First-principles data

MgYCuAsP [#8]
functional: r²SCAN+D3(BJ)-ATM
E_f: -1.04 eV per atom

Cd5Se3Te2 [Imm2], +1.6% biaxial strain in the (010) plane
functional: PBEsol
remark: without LO-TO splitting
maximum zone-center phonon frequency (no LO-TO splitting): 185 cm⁻¹

Mg2CdO3 [#131]
functional: r2SCAN
theoretical lowest direct bandgap: 1.806 eV

SiS2 [Pnnm]
functional: r²SCAN50
theoretical band gap: 3.99 eV

Sc3PtGa2Al3 [#189]
functional: HSE06
theoretical band gap: 0.00 eV

Zn2Si [#225]
functional: LDA
E_f: 0.20 eV per atom

Zr5In [P-62m]
functional: optB86b-vdW
E_f: -0.12 eV per atom

epsilon-Fe, ε_biax = +1.5% in the (11-20) plane
functional: EAM (force field)
E(ε) − E(0): 1.069 meV per atom
⟨σ_∥⟩ (tension positive): 0.991 GPa

Si2GeSn [R3m]
functional: HSE12s
theoretical lowest direct bandgap: 0.507 eV

V4IrAu [#123]
functional: HSE06
frequency of the lowest Γ-point optical mode (negative values denote imaginary frequencies): -318.9 cm⁻¹

Al4P3As [P-4m2], -1% biaxial strain in the (001) plane
functional: LDA (VWN)
theoretical band gap: 1.19 eV

Pb3Bi2S6 [#166], keeping the Pb3Bi2Se6 lattice
functional: r²SCAN+rVV10
average nearest-neighbour interatomic distance: 2.907 Å
d_avg (S site to first-shell neighbours): 2.958 Å

Ag2CuSiS4 [I-4]
functional: SevenNet-l3i5 (machine-learned potential)
E_f: -0.33 eV per atom

Zn4SSe2Te [#156]
functional: r2SCAN
frequency of the lowest Γ-point optical mode (negative values denote imaginary frequencies): 38.61 cm⁻¹
average lattice thermal conductivity at room temperature: 10.48 W/(m K)
phonon thermal conductivity perpendicular to the c-axis at room temperature: 11.39 W/(m K)
κ_L along the c axis at room temperature: 8.645 W/(m K)
mean κ_lat of the monoisotopic crystal at room temperature: 10.95 W/(m K)

InBPAs [#25]
functional: rev-vdW-DF2
V/N: 19.4 Å³ per atom

NaSe3 [Imm2]
functional: r2SCAN
V/N: 26.7 Å³ per atom

ScBiS2 [#15], uniaxial strain ∥ [010]: -2.4%
functional: PBEsol
DOS near E_F (about ±0.2 eV): 0.132 states/eV per atom
tension-positive uniaxial stress: -1.761 GPa

Si5C [#119], ε_biax = +2.25% in the (001) plane
functional: r2SCAN
DOS near E_F (about ±0.2 eV): 0.026 states/eV per atom
E(ε) − E(0): 11.04 meV per atom
⟨σ_∥⟩ (tension positive): 4.665 GPa

ZrTa3Ga2 [Fmm2]
functional: r²SCAN+SOC
V/N: 17.5 Å³ per atom

PbCl2 [#11], ε_biax = +1.5% in the (100) plane
functional: SevenNet-l3i5 (machine-learned potential)
E(ε) − E(0): 1.256 meV per atom
⟨σ_∥⟩ (tension positive): 0.425 GPa

NiZrF6 [R-3m], on the lattice of PdZrF6
functional: r2SCAN
remark: doubtful: it relaxed to a cell whose proportions differ from the given one's by over 8%; without LO-TO splitting
maximum zone-center phonon frequency (no LO-TO splitting): 697 cm⁻¹

TiTa4 [R-3m]
functional: HSE06
DOS near E_F (about ±0.2 eV): 1.065 states/eV per atom

HfRu2In [#123]
functional: PBEsol
bulk modulus B_0: 204 GPa

Cs2SrCdCl6 [#225], ε_biax = -1.6% in the (110) plane
functional: r2SCAN
V/N: 31.9 Å³ per atom

B2 FeSi
functional: SCAN
remark: doubtful
⟨v_F⟩: 1.936 10⁵ m/s

Ag2ScAlO4 [#164], 1:1 superlattice
functional: PBEsol
bulk modulus B_0: 149 GPa

PbSi3 [P-4m2]
functional: PBEsol
DOS near E_F (about ±0.2 eV): 0.068 states/eV per atom

In5P2AsSb2 [R3m]
functional: PBEsol
remark: without LO-TO splitting
maximum zone-center phonon frequency (no LO-TO splitting): 306 cm⁻¹

Al4NP2As [#160]
functional: HSE06
theoretical lowest direct bandgap: 0.479 eV
harmonic mean of the directional hole effective masses: 0.331 m_e

w-BN [P63mc]
functional: HISS
remark: without LO-TO splitting
maximum zone-center phonon frequency (no LO-TO splitting): 1188 cm⁻¹
experimental value: BN (hexagonal, AA' stacking, P63/mmc): highest zone-centre phonon 1367 cm⁻¹ (infrared spectroscopy)

EuB2 [I4/mmm]
functional: HSE06
remark: not the ground state
E_f: 0.98 eV per atom

AlBP2 [P-4m2], +0.5% biaxial strain in the (001) plane
functional: HSE06
theoretical band gap: 1.48 eV